First-principles data

TlSbPF (space group R3m), +1.5% uniaxial strain along [1-100] by LDA (remark: doubtful: it relaxed to a cell whose proportions differ from the given one's by over 8%) -> average volume per atom 21.5 Å³ per atom
B2 RuAl (space group Pm-3m), +0.5% biaxial strain in the (111) plane by PET-MAD-S 1.6 (machine-learned potential) -> average volume per atom 13.3 Å³ per atom; vs experimental value: unstrained RuAl (Pm-3m): volume 13.39 Å³/atom (diffraction)
HfSi₂O₆ (space group C222), +2% uniaxial strain along [010] by PBE -> average volume per atom 17.4 Å³ per atom
bcc cobalt metal by r2SCAN -> average volume per atom 11.1 Å³ per atom; vs experimental value: Co (Fm-3m): volume 11.13 Å³/atom (diffraction)
δ1-molybdenum mononitride by PBE -> average volume per atom 10.1 Å³ per atom; vs experimental value: MoN (P63mc): volume 10.01 Å³/atom (diffraction)
CuPt-ordered InAs₀.₅Sb₀.₅ by PBE+D3(BJ) -> average volume per atom 31.8 Å³ per atom
Cu₂Al₃ (space group P-3m1) by SevenNet-0 (machine-learned potential) -> average volume per atom 14.9 Å³ per atom
Ba₂SnTiO₆ (space group Fm-3m), -1% biaxial strain in the (001) plane by PET-OMat-S+D3(BJ) (machine-learned potential) -> average volume per atom 13.5 Å³ per atom
V2OTeI2 (space group P4mm) by r²SCAN+rVV10 -> average volume per atom 22.9 Å³ per atom
Ta₃Re₇ (space group P3m1) by SevenNet-0 (machine-learned potential) -> average volume per atom 16.1 Å³ per atom
BaPb₂Bi₂ (space group P-3m1) by LAK (remark: doubtful: it relaxed to a cell whose proportions differ from the given one's by over 8%) -> average volume per atom 44.0 Å³ per atom
moschelite (dimercury diiodide) by r²SCAN+D3(BJ) -> average volume per atom 35.9 Å³ per atom; vs experimental value: volume 35.39 Å³/atom (diffraction)